DFT results

Calculations on NbW<sub>8</sub> (I4/mmm) with BEEF-vdW yield an electronic DOS in a window of about ±0.2 eV centered on the Fermi energy of 0.419 states/eV per atom.
Calculations on C<sub>B</sub> (4-fold site) in VB<sub>3</sub> (C2/m) (substituted fraction x = 1/18) with r2SCAN+D3(BJ)-ATM yield an electronic DOS in a window of about ±0.4 eV centered on the Fermi energy of 0.149 states/eV per atom.
With r2SCAN+D4, we obtain for a (001)-oriented surface of Cu<sub>2</sub>In (Cmcm) (8.5 Å slab) an E<sub>surf</sub> of 1.22 J/m2.
Calculations on a (010)-oriented surface of BaAgSbSe<sub>3</sub> (P2<sub>1</sub>/m) (6.3 Å slab) with HSE06 yield a calculated smallest direct gap of 1.310 eV.
With PET-OMAD-S (machine-learned potential), we obtain for V<sub>Zn</sub>[0] (site 2 of 2) in Rh<sub>4</sub>CuZn<sub>3</sub> (I4/mmm) (relative to the pure elements, supercell of 32 atoms) an energy of formation of 2.76 eV.
Calculations on PbBrI (Pnma) with r2SCAN yield an a of 8.891 angstrom, a b of 4.477 angstrom and a c-axis lattice parameter of 10.84 angstrom.
Calculations on W<sub>4</sub>Sn<sub>2</sub>TeS<sub>7</sub>Se<sub>4</sub> (P1) (large pair separation) with rVV10 (remark: doubtful: the reference from which the result counts may be unsound) yield an E<sub>int</sub> of the pair (< 0 for attraction) of 0.214 eV.
Calculations on a (11-20)-oriented surface of CdHg<sub>4</sub>Se<sub>2</sub>Te<sub>3</sub> (R3m) (9.0 Å slab) with PBEsol yield an E<sub>vac</sub> − E<sub>CBM</sub> of 4.42 eV.
With BEEF-vdW, we obtain for Mn<sub>3</sub>GeC (I4/mcm) (remark: doubtful: it includes the strain energy of another functional's geometry) an enthalpy of formation of -0.08 eV atom⁻¹.
With HSE06, we obtain for Sc<sub>2</sub>GeS (R-3m) an electronic DOS in a window of about ±0.4 eV centered on the Fermi energy of 0.191 states/eV per atom.
Experiment gives bulk KBr (Fm-3m) a band gap of 7.4 eV. Calculations on a (001)-oriented surface of rocksalt KBr (Fm-3m) (19.7 Å slab) with PBEsol+D3(BJ) yield a calculated smallest direct gap of 4.787 eV.
With HSE12+SOC, we obtain for a (010)-oriented surface of Sc<sub>3</sub>GaN<sub>4</sub> (C2/m) (7.8 Å slab) an E<sub>vac</sub> − E<sub>CBM</sub> of 2.11 eV.
Calculations on V<sub>Si</sub>[0] in Sc<sub>2</sub>Co<sub>2</sub>Si (P-1) (relative to the pure elements, supercell of 30 atoms) with PET-OMat-S (machine-learned potential) yield an energy of formation of 3.54 eV.
With r2SCAN, we obtain for MgV<sub>4</sub>O<sub>8</sub> (Pm) an electronic DOS in a window of about ±0.4 eV centered on the Fermi energy of 0.415 states/eV per atom, a spin polarization ratio near the Fermi energy of 100 % and a highest spin moment of any atom of 1.393 μ_B.
Calculations on a neutral O interstitial in WMo3Se6Te2 (Imm2) (24-atom cell, from the pure elements) with r2SCAN (remark: doubtful: it includes the strain energy of another functional's geometry) yield an energy of formation of 1.22 eV.
Calculations on Zn<sub>6</sub>S<sub>5</sub>Se (C222) with Stillinger-Weber (force field) yield an average volume per atom of 20.5 A^3/atom.